the (11-20) LaPt4CuGa2 surface (space group R-3m) (4.2 Å thick film) was studied in DFT-HSE06, where its calculated energy band gap equals 0.00 eV.

Within DFT-HSE06, Zr3Ir (space group I-42m) is found to have a calculated energy band gap of 0.00 eV. In experiments on Zr3Ir (I-42m), the band gap is 0 eV (a metal, no gap).

Within DFT-HSE06, Ti2Fe3Sb2 (space group R3m) is found to have a calculated energy band gap of 1.72 eV.

Within N12-SX, the (100) BaMgAsF surface (space group P4/nmm) (6.5 Å thick film) is found to have a calculated energy band gap of 1.52 eV.

Within DFT-HSE06, the (100) surface of Fe2Co5Ge (space group Pbam) (7.3 Å film) is found to have a calculated energy band gap of 0.00 eV.

the (100) Rh3In surface (space group I4/mmm) (5.9 Å thick film) was studied in HISS, where its calculated energy band gap equals 0.00 eV.

MnSnSe4 (space group P-1) was studied in r2SCAN+rVV10, where its calculated energy band gap equals 0.00 eV.

Within DFT-PBEsol, the (100) LaAuZn2Ge surface (space group I4mm) (8.5 Å thick film) is found to have a calculated energy band gap of 0.00 eV.

the (11-20) LaPtAs surface (space group P-6m2) (10.8 Å thick film) was studied in DFT-HSE06, where its calculated energy band gap equals 0.00 eV.

Within DFT-r2SCAN, Ta8B3P (space group P422) is found to have a calculated energy band gap of 0.00 eV.

A slab model of the (100) surface of CaMn2NP (with a thickness of about 7 Å, orientation given in the ordered crystal's own axes) was studied in HSE12s, where its calculated energy band gap equals 0.00 eV.

the (001) CsYbI3 surface (space group Pnma) (8.3 Å thick film) was studied in DFT-PBEsol, where its calculated energy band gap equals 1.02 eV.

Within DFT-HSE06, the (010) Y3Co2Sn3 surface (space group C2/m) (8.6 Å thick film) is found to have a calculated energy band gap of 0.00 eV.

The (100) surface of SrMgIn3 (space group I-4m2) (4.7 Å film) was studied in HISS, where its calculated energy band gap equals 0.00 eV.

Pb3CdSeTe3 (space group Cm) was studied in DFT-PBEsol, where its calculated energy band gap equals 0.35 eV.

Within DFT-HSE06, the (10-10) InGeO3 surface (space group P-31m) (4.6 Å thick film) is found to have a calculated energy band gap of 2.31 eV.

Within DFT-r2SCAN, MnPt6Zn5 (space group Cmmm) (remark: not the ground state) is found to have a calculated energy band gap of 0.00 eV.

Within DFT-r2SCAN, the (10-10) In3Ga4Ge2 surface (space group P-62m) (12.5 Å thick film) is found to have a calculated energy band gap of 0.00 eV.

the (11-20) SrPb2Te3 surface (space group P-3m1) (9.2 Å thick film) was studied in sX-LDA, where its calculated energy band gap equals 1.72 eV.

the (110) MgNi2Al surface (space group Fm-3m) (8.3 Å thick film) was studied in DFT-HSE06, where its calculated energy band gap equals 0.00 eV.

the (110) ordered W0.6Mo0.4Ge0.4Si1.6 surface (space group C2/m) (7.8 Å thick film) was studied in OFR2, where its calculated energy band gap equals 0.00 eV.

ordered ZnSn0.5Ge0.5As0.5Sb1.5 (space group P1) was studied in DFT-r2SCAN (remark: doubtful: the gap is so narrow that the bands may be crossed or inverted), where its calculated energy band gap equals 0.11 eV.

Within DFT-HSE06, Rb2WClI3Br2 (space group Cm) (remark: doubtful) is found to have a calculated energy band gap of 0.50 eV.

the (100) YCuSb2 surface (space group P4/nmm) (10.6 Å thick film) was studied in DFT-PBEsol, where its calculated energy band gap equals 0.00 eV.